Calculated properties

At the MS1 level, diamond-cubic Ge in Fd3̄m, no. 227 shows a cell volume per atom of 22.9 A^3/atom. As measured, it has a volume of 22.63 Å³/atom (298 K, diffraction).
According to DFT (PBEsol), Mg₃Pt₆Co₂Ni in C2/m, no. 12 has a bulk modulus of 185 GPa.
At the Stillinger-Weber (force field) level, Cd5SSe4 in R3m (remark: without LO-TO splitting) shows a highest optical phonon frequency at Γ of 358 cm⁻¹.
According to optB88-vdW, Ag₂Pt₃Zn in P4/mmm, no. 123 has a lowest Γ-point phonon frequency excluding acoustic modes (imaginary reported as negative) of 45.57 cm⁻¹.
At the DFT-LDA level, HgCd₃S₃Se in R3m, no. 160 shows a cell volume per atom of 25.1 A^3/atom.
According to DFT (PBEsol), ScInN2 in R3m has a conduction-band effective mass of 0.20 m_e.
At the DFT (PBEsol) level, Ru₂Rh₃Al₅ in P4/mmm, no. 123 shows a formation enthalpy of -0.94 eV/atom.
At the rigid-ion Morse (force field) level, Ba₄SrO₅ in I4/m, no. 87 (+2.25% shear strain between [110] and [001]) shows an E_strain of 0.591 meV per atom and a τ_shear of 0.420 GPa.
According to PET-MAD-S 1.6 (machine-learned potential), TiZr2Ru in I4/mmm has a C44 of 59.64 GPa, a Poisson's ratio (Hill) of 0.298, a v_L (polycrystal) of 4.900 km s⁻¹, a polycrystalline shear wave velocity of 2.626 km s⁻¹ and a Debye temperature derived from elastic moduli of 327.3 K.
At the PET-OMat-S (machine-learned potential) level, Li₂Sr₂PSb in P6̄m2, no. 187 shows a C44 of 30.68 GPa, a Poisson's ratio (Hill) of 0.190, a v_L (polycrystal) of 4.517 km s⁻¹, a polycrystalline shear wave velocity of 2.795 km s⁻¹ and a Debye temperature derived from elastic moduli of 312.4 K.
At the r2SCAN meta-GGA level, NiCuSb₂ in P3̄m1, no. 164 (-1% biaxial strain in the (11-20) plane) shows a unit-cell parameter a of 4.043 Å, a c-axis lattice parameter of 5.054 Å, a density of 8.412 g/cm3, an average distance from each atom to its closest neighbor of 2.565 Å, a d_min(Sb–first shell) of 2.602 Å and a longest Sb bond length in the first coordination shell of 2.726 Å. In the lab, unstrained NiCuSb2 (P-3m1) shows a = 4.051, c = 5.138 Å (diffraction).
At the r2SCAN meta-GGA level, MgTa₂O₆ in C2/m, no. 12 shows a formation enthalpy of -3.05 eV/atom.
According to DFT (PBEsol), NaCd2AlSe3S in Cm has a G_VRH of 13.14 GPa, a Young's modulus (Voigt–Reuss–Hill average) of 35.82 GPa, a Poisson's ratio (Hill) of 0.363, a v_L (polycrystal) of 3.770 km s⁻¹ and a polycrystalline shear wave velocity of 1.746 km s⁻¹.
According to r2SCAN meta-GGA, HgZn₃Se₂Te₂ in Pm, no. 6 has a lowest Γ-point phonon frequency excluding acoustic modes (imaginary reported as negative) of 24.88 cm⁻¹.
According to PBEsol+SOC, PtPdNi₄ in F4̄3m, no. 216 has an electronic density of states near the Fermi level (within about 0.2 eV) of 1.718 states/eV per atom, a max. atomic spin moment m_s of 0.628 μ_B and a magnitude of the largest atomic orbital magnetic moment of 0.144 μ_B.
According to Stillinger-Weber (force field), Cd3Zn3S2Se4 in P3m1 (+1.6% uniaxial strain along [1-100]) has an E_strain of 1.774 meV per atom and a longitudinal stress in uniaxial tension (+) or compression (−) of 1.492 GPa.
According to DFT-LDA, In₂SnSe₅ in P1, no. 1 has a conduction-band effective mass of 0.12 m_e.
According to DFT-LDA, Ta₆C₃N in R3, no. 146 (remark: doubtful: it includes the strain energy of another functional's geometry) has a formation enthalpy of -0.79 eV/atom.
At the HSE06 hybrid DFT level, CaSiF₆ in Fm3̄m, no. 225 shows a bulk modulus of 66 GPa.
According to r2SCAN meta-GGA, Y₂Sc₃N₅ in C2/m, no. 12 (remark: doubtful) has a conduction-band effective mass of 0.23 m_e.
According to PBEsol+U, SrPtO₃ in P6₃mc, no. 186 (remark: without LO-TO splitting) has a highest optical phonon frequency at Γ of 638 cm⁻¹.
At the DFT (PBEsol) level, OsPt5 in Cmmm shows a formation enthalpy of 0.08 eV/atom.
At the PBEsol on HSE06 bands+SOC level, Li₄SrP₂ in R3̄m, no. 166 shows a mean mobility of electrons over crystal directions at 300 K of 67.77 cm²/Vs, an in-plane (basal) electron mobility at 300 K of 58.61 cm²/Vs, a 300 K electron mobility along the crystallographic c-axis of 86.09 cm²/Vs, a μ_p at 300 K (isotropic average) of 47.37 cm²/Vs, a hole mobility perpendicular to the c axis at 300 K of 58.41 cm²/Vs and a μ_h along c at 300 K of 25.27 cm²/Vs.
According to PET-MAD-S 1.6 (machine-learned potential), Zn3SeTe2 in Pmm2 has a G_VRH of 25.77 GPa, a Young's modulus (Voigt–Reuss–Hill average) of 66.02 GPa, a Poisson's ratio (Hill) of 0.281, a v_L (polycrystal) of 3.910 km s⁻¹, a polycrystalline shear wave velocity of 2.157 km s⁻¹ and a Debye temperature derived from elastic moduli of 240.0 K.